Formula & Space group & System & measured & Theory & Remark & Result \\
\hline
CdHgTe2 & P-4m2 & - & - & r²SCAN & - & computed band-gap energy 0.34 eV \\
PtS2 & P-3m1 & -1.5% uniaxial strain along [11-20], other dimensions held & - & MACE-MPA-0+D3(BJ) (machine-learned potential) & doubtful: it relaxed to a cell whose proportions differ from the given one's by over 8% & minimum optical phonon frequency ω_min at the Γ point (imaginary modes negative) 276.0 cm-1 \\
ordered Mg₀.₅Cd₀.₅Te & P3m1, #156 & - & - & GLLB-SC & - & computed band-gap energy 2.39 eV \\
ordered CoNiGe₀.₅Si₁.₅ & Pm, #6 & uniaxially strained by +2% along [001] & - & GGA-PBEsol & - & density of states within about 0.2 eV of the Fermi energy 0.349 states/eV per atom; strain-induced change in total energy 2.467 meV per atom; tension-positive uniaxial stress 3.274 GPa \\
Al2 La1 O12 Y5 & Cm, #8 & shear strain of +1.12% between the [001] and [010] directions & - & r²SCAN & doubtful & direction-averaged hole mass mh (harmonic mean) 1.979 m₀ \\
ordered Ti₀.₅Hf₀.₅Se₂ & Imma, #74 & - & - & r²SCAN & - & formation enthalpy -1.41 eV per atom \\
Ge1 N4 Si2 & P2₁/m, #11 & under biaxial strain of -0.5% in the (010) plane & - & GFN1-xTB (tight binding) & - & direction-averaged hole mass mh (harmonic mean) 2.047 m₀; strain-induced change in total energy 0.655 meV per atom; mean in-plane normal stress in the tension-positive convention -1.786 GPa \\
Sr2Pd2In & C2/c & - & - & MACE-MPA-0 (machine-learned potential) & - & formation enthalpy -0.67 eV per atom \\
ordered MnHg₀.₅Cd₀.₅ & Fm3̄m, #225 & - & - & AM05 & - & computed band-gap energy 0.00 eV \\
12R-PbI₂ & - & - & - & rVV10 & - & minimum optical phonon frequency ω_min at the Γ point (imaginary modes negative) 18.08 cm-1 \\
Ag1 Ge1 Mg1 Zn1 & F4̄3m, #216 & at the lattice parameters of MgAgZnSn & - & GGA-PBE & - & density of states within about 0.2 eV of the Fermi energy 0.480 states/eV per atom; mean Fermi velocity ⟨vF⟩ 9.699 10⁵ m/s \\
Co1 Nb3 S6 & P6₃22, #182 & - & a = 5.786, c = 11.902 Å (single crystal, 293 K, single-crystal X-ray diffraction), density 5.14 g/cm³ (X-ray) & GGA-PBEsol & - & a 5.682 Å; lattice parameter c 11.43 Å; theoretical density 5.510 g/cm^3; mean nearest-neighbour (NN) spacing 2.330 Å; min. S–1NN distance 2.279 Å; longest S–X distance (X = first-shell neighbor) 2.480 Å \\
ordered LiTa₀.₅Nb₀.₅O₃ & R3̄, #148 & +2% (0001) biaxial strain, out-of-plane dimension fixed & - & GGA-PBEsol & doubtful & direction-averaged hole mass mh (harmonic mean) 1.984 m₀; strain-induced change in total energy 7.393 meV per atom \\
willemite-II Si₃N₄ & I4̄3d, #220 & - & Si3N4 (γ, spinel, Fd-3m): band gap 5.05 eV (direct) & mBJ & - & computed smallest valence-to-conduction band gap at the same k-point 5.527 eV \\
In2AsSb & P3m1 & - & - & SevenNet-l3i5 (machine-learned potential) & - & incompressibility 42 GPa \\
Cu2AgZn & Fm-3m & - & - & r²SCAN & - & cell volume per atom 13.5 Å³ per atom \\